Computed values

DFT (r2SCAN) gives hexagonal RbHg(CO3)F [P-6] a net magnetization of 0.00 Bohr magnetons per atom.
r²SCAN+rVV10 gives orthorhombic GeTe [Pmc21] a volume of 26.9 A^3/atom. Measurements on GeTe (Fm-3m) find a volume of 27.16 Å³/atom (diffraction).
DFT (r2SCAN) predicts that ScPd5H2 [Cmmm] has a net magnetization of 0.00 Bohr magnetons per atom.
DFT (r2SCAN) predicts that trigonal RbTaO2(OH)2 [P31m] has a ΔE vs. competing phases of 10 meV per atom.